First-principles data

Experimentally, CrB2 (P6/mmm) has a volume of 7.82 Å³/atom (diffraction). r2SCAN gives CrB2 (P63/mmc) (no spin) a volume of 8.0 Å³ per atom.
HSEsol gives KLaS2 (R-3m) a formation energy of -2.11 eV per atom.
r2SCAN+rVV10 gives Ti2Cs3Cl9 (P63/mmc, #194) a ρ_calc of 3.38 g/cc, an energy above the lowest-energy combination of other phases of -41 meV atom⁻¹ and an E_coh of 3.96 eV per atom.
r2SCAN+U predicts that VTiF6 (P312, #149) has a net spin moment of 0.38 Bohr magnetons per atom.
r2SCAN+rVV10 gives HgPtSe3 (P-31c) a net spin moment of 0.00 Bohr magnetons per atom.
r2SCAN+rVV10 gives Eu2CaH6 (P-6, #174) a largest local moment of 6.59 μB, a net magnetization of 1.44 T and an energy of the lowest non-ferromagnetic order relative to the ferromagnetic state of 11 meV per magnetic atom.
r2SCAN+U gives RuMnCa2O6 (P21/c, #14) a net spin moment of 0.10 Bohr magnetons per atom.
r2SCAN gives Mg4SiP4 (P-43m) a net spin moment of 0.00 Bohr magnetons per atom.